[HSE06@PBE] theta-aluminium oxide, biaxially strained by +1% in the (001) plane: calculated min. direct gap = 6.607 eV [expt.: unstrained Al2O3 (α (corundum), R-3c): band gap 9.0 eV (approximate value)]
[GGA-PBE] orthorhombic ordered In₀.₅Ga₀.₅N (Pmn2₁): calculated min. direct gap = 0.326 eV [expt.: In0.5Ga0.5N (alloy, wurtzite, P63mc): band gap 1.75 eV (film, 295 K, optical absorption)]
[GGA-PBE] tetragonal ordered HfGe₀.₅Si₀.₅O₄ (I4̄), under 12 GPa: calculated min. direct gap = 5.058 eV
[GGA-PBEsol] rhombohedral ZnSnO₃ (zinc tin trioxide) (R32), under 7.5 GPa: calculated min. direct gap = 1.370 eV [expt.: ZnSnO3 (R-3) at ambient pressure: band gap 3.7 eV (powder, optical absorption)]
[MS2] orthorhombic ordered In₀.₂₅Al₀.₇₅P₀.₂₅Sb₀.₂₅As₀.₅ (Amm2): calculated min. direct gap = 0.425 eV
[HSE06@PBE] 14H-carborundum: calculated min. direct gap = 3.954 eV [expt.: SiC (cubic, F-43m): smallest direct gap 6.0 eV (300 K)]
[HSE06@PBE] orthorhombic MgZn₂Se₃ (Imm2), +4.5% strain applied along the [001] axis: calculated min. direct gap = 2.530 eV
[MS2] cubic RuTe₂ (ruthenium ditelluride) (Pa3̄): calculated min. direct gap = 0.409 eV
[r2SCAN+D3(BJ)] orthorhombic Ga₃PAsSb (Imm2): calculated min. direct gap = 0.723 eV
[PBE+D3(BJ)] In7AlN8 (P-42m) (remark: doubtful: the gap is so narrow that the bands may be crossed or inverted): calculated min. direct gap = 0.030 eV
[HSE06@PBE] monoclinic GaB₃N₃As (Cm): calculated min. direct gap = 1.305 eV
[DFT-LDA] hexagonal GaN (gallium(III) nitride) (P6₃/mmc), under 1.5 GPa: calculated min. direct gap = 1.825 eV [expt.: GaN (2H, P63mc) at ambient pressure: band gap 3.4 eV]
[HSE] monoclinic TiGe₂O₆ (C2): calculated min. direct gap = 6.086 eV
[HSE] MoSeTe, two-dimensional (2D) nanosheet: calculated min. direct gap = 1.758 eV
[HSE] cubic ScAlO₃ (scandium orthoaluminate) (Pm3̄m): calculated min. direct gap = 3.830 eV
[GLLB-SC] rhombohedral MgB₂ZrO₆ (R3̄), biaxially strained by -1.5% in the (0001) plane: calculated min. direct gap = 7.818 eV
[PBE0@PBE] cubic BaZrO3 (Pm-3m), +0.8% uniaxial strain along [111]: calculated min. direct gap = 5.971 eV [expt.: unstrained BaZrO3 (cubic perovskite, Pm-3m): smallest direct gap 4.86 eV (UV-visible transmittance)]
[GGA-PBE] tetragonal SiO₂ (silicon dioxide) (I4/mmm), under 3 GPa: calculated min. direct gap = 5.440 eV [expt.: SiO2 (P42/mnm) at ambient pressure: optical gap 8.75 eV (single crystal, 290 K, optical absorption threshold)]
[HSE06@PBE] rhombohedral HfSi₂N₄ (R3m), -3% (112̄0) biaxial strain, out-of-plane dimension fixed: calculated min. direct gap = 3.611 eV
[GGA-PBE] tetragonal Ba₂ZrPbO₆ (P4/mmm): calculated min. direct gap = 2.096 eV
[HSE06@PBE] K2SiF6 (Fm-3m), -1% biaxial strain in the (111) plane: calculated min. direct gap = 10.51 eV [expt.: unstrained K2SiF6 (Fm-3m): optical gap 9.6 eV (powder, 7.3 K, exciton peak in synchrotron VUV luminescence excitation spectrum)]
[HSE06@PBE] orthorhombic Li₃NO₄ (Pnma): calculated min. direct gap = 7.477 eV
[HSE06@PBE] orthorhombic ordered Mg₀.₅Zn₀.₅O (Pmma), +2% (100) biaxial strain, out-of-plane dimension fixed: calculated min. direct gap = 3.834 eV [expt.: Mg0.5Zn0.5O (alloy, P63mc): band gap 4.5 eV (film)]
[rSCAN] monoclinic ordered K₀.₅Li₀.₅NbO₃ (C2): calculated min. direct gap = 3.999 eV
[GGA-PBEsol] orthorhombic ordered Zr₀.₂₅Ti₀.₇₅O₂ (Pmmm): calculated min. direct gap = 1.855 eV
[HSEsol] rhombohedral ordered Sn₀.₂Si₀.₃Ge₀.₅ (R3m): calculated min. direct gap = 0.227 eV
[HSE] In2SeS (P-6m2), +3% biaxial strain in the (0001) plane, other dimensions held: calculated min. direct gap = 0.883 eV
[DFT-LDA] rhombohedral ordered Sn₀.₂Ge₀.₈Se₀.₆Te₀.₄ (R3m): calculated min. direct gap = 0.303 eV
[HSE06@PBE] trigonal ordered GaP₀.₂₅As₀.₇₅ (P3m1), under 1.5 GPa: calculated min. direct gap = 1.334 eV [expt.: GaP0.25As0.75 (alloy, F-43m): band gap 1.72 eV (film, photoluminescence)]
[SCAN] rutile HfO2 (P42/mnm): calculated min. direct gap = 4.417 eV [expt.: HfO2 (monoclinic, P21/c): smallest direct gap 5.61 eV (powder, 300 K, diffuse reflectance)]
[SCAN] rocksalt scandium mononitride: calculated min. direct gap = 1.317 eV [expt.: smallest direct gap 2.1 eV (rock-salt)]
[HSE06@PBE] monoclinic HfGeSi₂O₈ (P2): calculated min. direct gap = 5.633 eV